Calculations on PtNiS4 in C2/m with r²SCAN+D3(BJ) (remark: without LO-TO splitting) yield a highest-frequency Γ mode without LO–TO splitting of 369 cm^-1. Calculations on Sr8BaLaZn2 in I4/mmm with WC yield an electronic DOS in a window of about ±0.4 eV centered on the Fermi energy of 1.103 states/eV per atom and an enthalpy of mixing ΔH_mix from the P4/mmm end members Sr4LaZn and Sr4BaZn of 11.00 meV per atom. With PET-OMat-S (machine-learned potential), we obtain for Ag2Tl in Cm (on the lattice of Ag2Al) a lowest zone-center optical phonon frequency (negative if imaginary) of 58.36 cm^-1. Calculations on Mo2Ag2Cu in I4mm with DFT (PBEsol) yield an electronic DOS in a window of about ±0.2 eV centered on the Fermi energy of 0.686 states/eV per atom, a polycrystalline shear modulus in the Voigt-Reuss-Hill approximation of 62.75 GPa, a VRH-averaged elastic modulus E of 169.7 GPa, an elastic stiffness constant C11 of 349.6 GPa, an elastic stiffness constant C12 of 96.98 GPa and an elastic stiffness constant C13 of 152.6 GPa. Calculations on cubic BaF2 in Fm-3m with r2SCAN meta-GGA (remark: without LO-TO splitting) yield a highest-frequency Γ mode without LO–TO splitting of 245 cm^-1. Experiment gives it a highest zone-centre phonon of 240.9 cm⁻¹ (fluorite, single crystal, 300 K, Raman spectroscopy). With HSE06 hybrid DFT, we obtain for ZrAgGa5 in P4/mmm a calculated VBM–CBM gap of 0.0 eV. Calculations on Nb4NiRu in P2/m with DFT (PBEsol) (remark: doubtful: it relaxed to a cell whose proportions differ from the given one's by over 8%) yield a volume of 16 Å3/atom. With PBEsol+D3, we obtain for Rb3Ag3Sb2 in R-3m (remark: doubtful: it includes the strain energy of another functional's geometry) a formation energy from the elements of -0.2 eV/atom. With r2SCAN meta-GGA, we obtain for MgScYAl in F-43m a bulk modulus K of 62 GPa. Calculations on CaMgGe in P4/nmm with HSEsol (remark: without LO-TO splitting) yield a highest-frequency Γ mode without LO–TO splitting of 301 cm^-1. Calculations on IrRu7 in Fm-3m with PET-MAD-S 1.6 (machine-learned potential) yield a volume of 14 Å3/atom. Calculations on Ba4SrTe5 in I4/mmm with PET-OMat-S (machine-learned potential) yield a volume of 43 Å3/atom. Calculations on NiGe in P2_13 with DFT-LDA yield a volume of 12 Å3/atom. Experimentally, NiGe (Pnma) has a volume of 13.40 Å³/atom (diffraction). Calculations on SnPtO4 in I41md with r2SCAN meta-GGA yield an orientationally averaged effective hole mass (harmonic average) of 2.095 mₑ. Calculations on MoTaAlC in P-6m2 with MACE-MPA-0 (machine-learned potential) yield a polycrystalline shear modulus in the Voigt-Reuss-Hill approximation of 98.45 GPa, a VRH-averaged elastic modulus E of 250.8 GPa, an elastic stiffness constant C11 of 342.1 GPa, an elastic stiffness constant C12 of 136.6 GPa, an elastic stiffness constant C13 of 126.1 GPa and an elastic stiffness constant C33 of 233.3 GPa. With AK13, we obtain for MgBe2As2 in P-3m1 a calculated VBM–CBM gap of 1.5 eV. With SevenNet-0 (machine-learned potential), we obtain for hexagonal Gd2O3 in P-3m1 a formation energy from the elements of -3.5 eV/atom. Measurements on Gd2O3 (Ia-3) find a formation enthalpy of -434 kcal/mol (298 K). With OFR2, we obtain for YNi2Si2 in I4/mmm (+2% biaxial strain in the (110) plane) an electronic DOS in a window of about ±0.2 eV centered on the Fermi energy of 0.654 states/eV per atom, an E(ε) − E(0) of 8.252 meV per atom and an average in-plane stress (σxx + σyy)/2 (tensile > 0) of 4.417 GPa. With r2SCAN meta-GGA, we obtain for InAl3P2Sb2 in Cm an average distance from the In site to its 4 nearest neighbors of 2.677 Å. Calculations on YRhCuZn in F-43m with SevenNet-0 (machine-learned potential) yield a formation energy from the elements of -0.5 eV/atom. With optB88-vdW, we obtain for Ti8Fe2ZnCd in I4/mmm (-0.75% uniaxial strain along [001]) an electronic DOS in a window of about ±0.4 eV centered on the Fermi energy of 0.812 states/eV per atom. Calculations on GaAl4AsSb4 in R3m with r2SCAN meta-GGA yield a volume of 28 Å3/atom. With rVV10, we obtain for Y2AsPSe8 in C2 a polycrystalline shear modulus in the Voigt-Reuss-Hill approximation of 12.04 GPa, a VRH-averaged elastic modulus E of 32.34 GPa, a Poisson's ratio νH in the Hill approximation of 0.343, a polycrystalline P-wave velocity of 3.277 km/s and a shear sound speed (polycrystalline) of 1.603 km/s. Calculations on SrBiBO4 in C2/m with DFT-LDA yield an orientationally averaged effective hole mass (harmonic average) of 4.341 mₑ.